Simulation summary

CHGNet 0.3.0 (machine-learned potential) gives tetragonal ordered HgS0.5Te0.5 (P4/mmm, tetragonal) (remark: doubtful: it relaxed to a cell whose proportions differ from the given one's by over 8%) a V/N of 27 Å^3/atom.
PBE gives orthorhombic Fe3Ni3AlSb (Amm2, orthorhombic) (biaxial ε_∥ = +0.75%, (001) plane) a calculated bandgap energy of 0.0 eV.
PBEsol predicts that a two-dimensional crystal of TiZrPTe2 has an electron work function of 5.0 eV.
AM05 gives monoclinic TlInN2 (Cm, monoclinic) ([001], [010] shear strain component = +1.5%) a strain energy of 0.524 meV per atom and a shear stress of 0.680 GPa.
PET-OMat-S+D3(BJ) (machine-learned potential) predicts that tetragonal Ga3AsSb2 (I-4m2, tetragonal) (biaxial ε_∥ = +3%, (001) plane) has a strain energy of 12.15 meV per atom and a mean in-plane normal stress in the tension-positive convention of 2.299 GPa.
PET-OMAD-S+D3(BJ) (machine-learned potential) gives rhombohedral ordered Mg0.6Zn0.4O (R-3m, rhombohedral) (pressurized to 4 GPa) a V/N of 9 Å^3/atom.
r2SCAN gives orthorhombic Sr2Ca2As2O (Cmm2, orthorhombic) (biaxial ε_∥ = +1%, (100) plane) a maximum first-shell bond length around strontium of 2.780 Å and a (100) out-of-plane strain of -0.558 %.
PBE gives trigonal AgSbSeTe (P3m1, trigonal) (biaxial ε_∥ = -1%, (0001) plane) (remark: doubtful: the gap is so narrow that the bands may be crossed or inverted) a calculated E_g (direct) of 0.489 eV.
r2SCAN gives orthorhombic VHf2NbC4 (Pmmm, orthorhombic) (biaxial ε_∥ = -1%, (001) plane) a unit-cell edge length a of 3.150 Å, a b of 4.434 Å, a cell parameter along the c axis of 6.387 Å, a ρ_calc of 10.22 g cm⁻³, a mean nearest-neighbor separation of 2.214 Å and a shortest V–X distance (X in the first shell) of 2.210 Å.
PBEsol predicts that monoclinic Sn3MoSe6Te2 (Pm, monoclinic) has a N(E) within ~0.4 eV of E_F of 0.465 states/eV per atom.
revTPSS predicts that Co3NiGeSi3 (R3) (-2% biaxial strain in the (0001) plane) has a N(E) within ~0.2 eV of E_F of 0.400 states/eV per atom.
PBE predicts that NbCo2 (Fd-3m) has a N(E) within ~0.2 eV of E_F of 1.489 states/eV per atom.
LDA gives TaNbVC2 (R3m) a N(E) within ~0.2 eV of E_F of 0.401 states/eV per atom.
PBEsol gives Mg2STe (P3m1) (+2% biaxial strain in the (0001) plane) a (0001) out-of-plane strain of -2.437 %.
PBE predicts that half-Heusler TiCoAs (F-43m, cubic) has a Voigt–Reuss–Hill shear modulus of 89.21 GPa, a VRH-averaged elastic modulus E of 228.4 GPa, an elastic constant C11 of 284.6 GPa, an elastic constant C12 of 117.3 GPa and an elastic constant C44 of 93.11 GPa.
PBE gives rhombohedral V2CrCo6Ni3 (R-3m, rhombohedral) a unit-cell edge length a of 5.008 Å and a cell parameter along the c axis of 18.13 Å.
RPBE predicts that β-Y2Si2O7 (C2/m, monoclinic) has a calculated E_g (direct) of 5.142 eV.
MACE-MPA-0 (machine-learned potential) gives rock-salt CrN (Fm-3m, cubic) (remark: not the ground state) a V/N of 9 Å^3/atom. In experiments on it, the volume is 8.92 Å³/atom (diffraction).
GFN1-xTB (tight binding) predicts that cubic ordered Ga0.5Al0.5As (F-43m, cubic) has a V/N of 23 Å^3/atom.
SevenNet-0 (machine-learned potential) gives orthorhombic TiIr3O8 (Cmmm, orthorhombic) (remark: without LO-TO splitting) a top zone-centre optical mode of 690 cm-1.
PET-MAD-S 1.6 (machine-learned potential) gives tetragonal In2Al5As7 (I-4m2, tetragonal) a V/N of 24 Å^3/atom.
PET-OMAD-S (machine-learned potential) predicts that tetragonal LuInN2 (P4/mmm, tetragonal) has a min. optical phonon freq. at Γ (imag. as negative) of 113.7 cm-1.
PBEsol predicts that hexagonal Co6TiSi2 (P-6, hexagonal) (pressurized to 9 GPa) has a V/N of 10 Å^3/atom.
PBEsol gives trigonal TaRuN2 (P3m1, trigonal) (pressurized to 10 GPa) a V/N of 10 Å^3/atom.